| compound | symmetry | case | experimental value | functional | remark | result |
|---|---|---|---|---|---|---|
| Cs₂RuCl₄Br₂ | No. 139 | - | - | DFT-r2SCAN | - | ΔHf -1.47 eV atom⁻¹ |
| Nb₄B₂SnAs | No. 187 | - | - | MACE-MPA-0 (machine-learned potential) | - | elastic stiffness c44 134.4 GPa; isotropic Poisson ratio (VRH) 0.270; isotropic aggregate VP 6.494 km/s; isotropic aggregate VS 3.644 km/s; θD from the mean sound velocity 483.4 K |
| Lu₂ScCuO₆ | No. 2 | - | - | DFT-r2SCAN | - | me* 1.58 m_e |
| TaNb₂W₃ | No. 123 | (110) surface, slab thickness = 6.8 Å | - | DFT-HSE06 | doubtful: it includes the strain energy of another functional's geometry | surface energy σ 3.21 J/m² |
| MgY₄Zn₂Al | No. 166 | (10-10) surface, slab thickness = 5.9 Å | - | DFT-HSE06 | doubtful: it includes the strain energy of another functional's geometry | surface energy σ 1.23 J/m² |
| ordered Cd₀.₅Hg₀.₅S | No. 160 | (11-20) surface, slab thickness = 4.1 Å | - | DFT-PBEsol | - | surface energy σ 0.27 J/m² |
| Mg₃Hf₂ZrNi₃ | No. 38 | - | - | DFT-PBEsol | - | D(E) averaged from about 0.4 eV below to about 0.4 eV above EF 0.832 states/eV per atom; energy relative to the composition-weighted average of MgZrNi and MgHfNi in their P-62m forms 0.085 meV per atom |
| FeNi₂ | No. 189 | neutral H in an interstitial position (Hᵢ), supercell of 27 atoms | - | DFT-r2SCAN | - | D(E) averaged from about 0.4 eV below to about 0.4 eV above EF 0.768 states/eV per atom; degree of spin polarisation around EF -64.50 %; net magnetic moment of the simulation cell (spin only) 37.75 μB; highest spin moment of any atom 3.035 μB |
| Ti₅In₃ | No. 65 | substitutional Ga impurity at the In site (Ga_In) (next to 4 In and 8 Ti), 1-in-12 replacement | - | PET-OMat-S (machine-learned potential) | - | substitution energy -0.42 eV |
| germanium disulfide (GeS₂) | No. 43 | - | GeS2 (phase not stated): band gap = 3.4 eV | DFT (LDA) | - | calculated largest energy gap near the Fermi level 2.263 eV; calculated HOMO-LUMO gap 2.263 eV |
| TaV₂Ge₆ | No. 21 | (001) surface, slab thickness = 13.2 Å | - | DFT-PBEsol | - | D(E) averaged from about 0.2 eV below to about 0.2 eV above EF 0.663 states/eV per atom; degree of spin polarisation around EF -5.09 %; highest spin moment of any atom 1.186 μB |
| InAuAs2 | C2/m | - | - | DFT-r2SCAN | - | D(E) averaged from about 0.2 eV below to about 0.2 eV above EF 0.217 states/eV per atom; mean magnitude of the group velocity on the Fermi surface 9.347 10⁵ m/s |
| ordered Sn₀.₅Ge₁.₅C | No. 156 | neutral vacant C site (Vac_C) (next to 1 Ge and 3 Sn), supercell of 24 atoms | - | DFT-r2SCAN | - | D(E) averaged from about 0.4 eV below to about 0.4 eV above EF 0.217 states/eV per atom |
| Ge₃As₂P | No. 12 | - | - | MACE-MPA-0+D3(BJ) (machine-learned potential) | - | bulk modulus 51 GPa |
| LiCdHgGaTe₄ | No. 82 | - | - | DFT-r2SCAN | - | direction-averaged hole mass mh (harmonic mean) 0.266 m_e; energy relative to the composition-weighted average of LiHg₂GaTe₄ and LiCd₂GaTe₄ in their I-42m forms 0.919 meV per atom |
| MgSnAt₄ | No. 12 | 2D slab, thickness of 2 layers | - | rVV10 | - | cleavage energy 0.29 J/m² |
| VIr3In2 | P4/mmm | (101) surface, 11.2 Å film | - | PET-MAD-S 1.6 (machine-learned potential) | - | surface energy σ 1.95 J/m² |
| potassium manganese fluoride (KMnF₃) | No. 62 | - | ordered moment = 4.8 μB (for Mn, 10 K, neutron powder diffraction) | B3PW91 | not the ground state | calculated largest energy gap near the Fermi level 4.100 eV; calculated HOMO-LUMO gap 4.100 eV; highest spin moment of any atom 4.641 μB |
| Mn₃Co | - | slab model of the (0001) surface, about 8 Å thick, with ruthenium in place of the outermost cobalt | - | v2-sregTM | - | WF 5.13 eV |
| ordered Cd₀.₂₅Hg₀.₇₅S₀.₂₅Te₀.₇₅ | No. 38 | substitutional Cl impurity at the S site (Cl_S), 1-in-4 replacement | - | DFT-r2SCAN | - | a-axis lattice constant 4.552 angstrom; unit cell dimension b 9.194 angstrom; c 12.93 angstrom; mean dopant–neighbour distance over the 4 closest atoms 3.103 angstrom; atomic volume change ΔΩ/Ω0 2.855 % |
| Nb₂Sn₃S₁₀ | No. 12 | 2D slab, thickness of 2 layers | - | rev-vdW-DF2 | - | cleavage energy 0.41 J/m² |
| ordered Mg₀.₅Zn₀.₅Te₀.₁₂₅S₀.₁₂₅Se₀.₇₅ | No. 8 | - | - | DFT-r2SCAN | doubtful: it includes the strain energy of another functional's geometry | energy relative to the composition-weighted average of Mg₂Zn₂SSe₃ and Mg₂Zn₂TeSe₃ in their R3m forms -0.843 meV per atom |
| Mn3Cu4Ge2 | P-62m | (10-10) surface, 12.0 Å film | - | HISS | - | calculated energy gap 0.00 eV |
| In5Al2As4Sb3 | Cm | Zn substituting for Al (next to 3 As and 1 Sb), 1 in 6 | - | DFT-r2SCAN | - | substitution energy 0.59 eV |
| Ta₂VMoC₂ | No. 156 | substitutional Zr impurity at the vanadium site (Zr_V), 1-in-4 replacement | - | DFT-r2SCAN | - | substitution energy 0.07 eV |
| ordered In₀.₂₅Al₀.₇₅P₀.₅As₀.₅ | No. 8 | (010) surface, slab thickness = 4.0 Å | - | DFT (LDA) | doubtful: it includes the strain energy of another functional's geometry | surface energy σ 0.76 J/m² |
| Pd4Ag | R-3m | - | - | DFT-HSE06 | - | D(E) averaged from about 0.4 eV below to about 0.4 eV above EF 1.000 states/eV per atom |
| Ba2IrZnO6 | Fm-3m | - | - | DFT-PBEsol | not the ground state | ΔHf -1.85 eV atom⁻¹ |
| ordered Ge₀.₁₈₇₅Si₀.₈₁₂₅ | No. 25 | neutral vacant Si site (Vac_Si) (site 9 of 9), 32-site supercell, μ_Ge at the Ge-rich limit | - | DFT-r2SCAN | doubtful: it includes the strain energy of another functional's geometry | E_form 3.42 eV |
| ScNbCo2Sb2 | Pmn21 | - | - | DFT-PBEsol | - | calculated energy gap 0.80 eV |
| Cs₂MnBr₆ | - | slab model of the (111) surface, approximately 12 Å thick, indexed in the ordered unit cell, with Tl on the outermost Cs sites | - | DFT-PBEsol | - | ionisation energy 6.54 eV |
| Sn4Ge3Si9 | Pm | In substituting for Sn (next to 2 Si and 2 Sn), 1 in 8 | - | vdW-DF2 | doubtful: it includes the strain energy of another functional's geometry | substitution energy 0.28 eV |